DFT results

- Ga2Sb2Se3Te3 (Cm): PBE+D3(BJ) atomic volume 27 Å^3/atom
- ordered CdS0.5Te0.5 (R-3m): GGA-PBEsol atomic volume 23 Å^3/atom
- Sn2CuAg5 (Pmm2), +1.2% [100] uniaxial strain: WC electronic density of states near the Fermi level (within about 0.2 eV) 0.276 states/eV per atom
- NbZr4HfN6 (Cm), (001)-plane biaxial strain: +3%: BLYP electronic density of states near the Fermi level (within about 0.4 eV) 0.400 states/eV per atom, strain energy 31.35 meV/atom, half-trace of the in-plane stress tensor (compression negative) 12.80 GPa
- 2H-InCuO2, (11-20)-plane biaxial strain: -1.6%: GGA-PBEsol (remark: doubtful) direction-averaged hole mass m_h (harmonic mean) 2.371 mₑ
- YAlO3 (R32), -2% uniaxial strain along [0001]: GGA-PBEsol strain energy 2.427 meV/atom, uniaxial tensile stress (negative in compression) -3.314 GPa
- GeSb2Se4 (R3m): rev-vdW-DF2 atomic volume 26 Å^3/atom
- IrW3Ti4Si8 (Pm), external pressure of 8 GPa: GGA-PBEsol lattice parameter along the a axis 5.852 Å, b lattice parameter 3.917 Å, c lattice constant 9.481 Å, ρ_calc 8.863 g/cm^3, mean nearest-neighbor separation 2.458 Å, minimum first-shell distance around Ir 2.470 Å
- B20 NiSi, +4.5% [110] uniaxial strain: GGA-PBE atomic volume 12 Å^3/atom; vs expt.: unstrained NiSi (Pnma): volume = 12.09 Å³/atom (diffraction)
- SnRuBa2O6 (P4/mmm): MACE-MPA-0 (machine-learned potential) modulus of rigidity (Hill average) 74.04 GPa, VRH Young's modulus 189.2 GPa, elastic stiffness coefficient c11 231.3 GPa, elastic stiffness coefficient c12 99.07 GPa, elastic stiffness coefficient c13 95.94 GPa, elastic stiffness coefficient c33 231.5 GPa
- ordered Ge0.5Si0.5O2 (Cmmm): HSE06@PBE theoretical band gap E_g 5.0 eV
- NiRu (Pm-3m): GGA-PBE formation energy from the elements 0.3 eV atom⁻¹
- tetragonal TiBaO3, (110)-plane biaxial strain: +1%: GGA-PBEsol strain energy 1.913 meV/atom, half-trace of the in-plane stress tensor (compression negative) 2.721 GPa
- ordered MoSe0.5Te1.5 (P3m1), -2% [0001] uniaxial strain: HSE06@PBE theoretical band gap E_g 0.9 eV
- BiSbTe3 (R3m): r2SCAN+D3(BJ) elastic stiffness coefficient c33 33.74 GPa, elastic stiffness coefficient c44 21.71 GPa, Poisson's ratio from the Hill-averaged bulk and shear moduli 0.234
- TlAlPAs (P3m1): GGA-PBEsol ρ_calc 5.637 g/cm^3, mean nearest-neighbor separation 2.450 Å, lattice parameter along the a axis 4.119 Å, c lattice constant 6.760 Å, mean distance between the thallium site and the 4 closest atoms 2.591 Å